We ran r²SCAN on KYbO2 (I-42d) and found that its largest atomic moment is 0.95 μB, its magnetisation is 0.15 T and its lead of parallel spins over the best other order is 0.0 meV per magnetic atom. When KYbO2 (R-3m) is measured, the saturation moment per atom is 0.3675 μB (powder, 0.54 K, pulsed-field magnetization).